Simulation summary

Formula	Symmetry	Case	Theory	Remark	Result	experiment
BSi2As	I-42d	-	r2SCAN+rVV10	doubtful: it includes the strain energy of another functional's geometry	formation enthalpy -0.1 eV atom⁻¹	-
ordered Bi2Te0.75S2.25	Pm, no. 6	-	vdW-DF2	-	formation enthalpy -0.4 eV atom⁻¹	-
AuAgCl6	R-3	-1.5% biaxial strain in the (0001) plane, other dimensions held	N12	-	computed smallest valence-to-conduction band gap at the same k-point 0.539 eV	-
ordered WS1.25Se0.75	P3m1, no. 156	at p = 0.5 GPa	CHGNet 0.3.0+D3(BJ) (machine-learned potential)	-	V/N 18 Å^3/atom	-
Pb2ZnSSe2	P-3m1, no. 164	-	DFT (PBEsol)	-	density of states N(E) averaged over approximately EF ± 0.2 eV 0.019 states/eV per atom; isotropic shear modulus μ (Hill approximation) 18.02 GPa; Hill-averaged Young's modulus 49.41 GPa; stiffness matrix element C11 80.05 GPa; stiffness matrix element C12 57.06 GPa; stiffness matrix element C13 50.82 GPa	-
SrMgAg5	I-4m2	-	PET-OMat-S (machine-learned potential)	-	formation enthalpy -0.2 eV atom⁻¹	-
FeCr2S4	C2/m	at 6 GPa	DFT (r2SCAN)	-	density of states N(E) averaged over approximately EF ± 0.2 eV 0.536 states/eV per atom	-
rock-salt AlN	-	-1.2% isotropic strain within the (001) plane	r2SCANh	-	computed smallest valence-to-conduction band gap at the same k-point 7.496 eV	AlN (F-43m): smallest direct gap 5.93 eV (film, spectroscopic ellipsometry)
TiMoRu3Ir3	P4mm, no. 99	-	DFT (LDA)	-	density of states N(E) averaged over approximately EF ± 0.2 eV 0.788 states/eV per atom	-
τ-MnAl	-	-0.5% [100] uniaxial strain	BEEF-vdW	-	density of states N(E) averaged over approximately EF ± 0.2 eV 0.545 states/eV per atom; average band velocity magnitude at EF 4.655 10⁵ m/s; spin polarisation in the vicinity of the Fermi level -40.07 %; maximum spin magnetic moment on a single atom 2.388 Bohr magnetons; E_strained − E_unstrained 0.166 meV/atom; uniaxial normal stress (compression negative) -1.054 GPa	unstrained MnAl (τ, P4/mmm): ordered moment 1.94 μB (for Mn)
SrCa2Te3	P-3m1, no. 164	-	DFT (PBEsol)	-	Debye characteristic temperature from elastic data 235.2 K	-
Ir5Ni	P4/mmm, no. 123	-	hybrid DFT (HSE06)	without LO-TO splitting	highest-frequency Γ mode without LO–TO splitting 270 cm⁻¹	-
TiCu2Ga	P6_3/mmc, no. 194	-	DFT (PBEsol)	-	incompressibility 147 GPa	-
wurtzite ZnSe	P63mc	-	DFT (PBEsol)	-	stiffness matrix element C33 124.2 GPa; stiffness matrix element C44 23.33 GPa; Hill-averaged Poisson ratio 0.312; longitudinal sound velocity vl (polycrystalline) 4.390 km/s; transverse wave speed cT in a polycrystalline solid 2.293 km/s; Debye characteristic temperature from elastic data 270.9 K	ZnSe (F-43m): Poisson's ratio 0.306 (polycrystal, ultrasonic pulse-echo overlap), longitudinal speed of sound 4.37 km/s, transverse speed of sound 2.46 km/s, Debye temperature 275 K (low-temperature limit)
RbC2O2	C2/m, no. 12	-	DFT (PBEsol)	-	V/N 17 Å^3/atom	-
Hf2TiGeO8	C222, no. 21	-	DFT (PBEsol)	-	formation enthalpy -2.9 eV atom⁻¹	-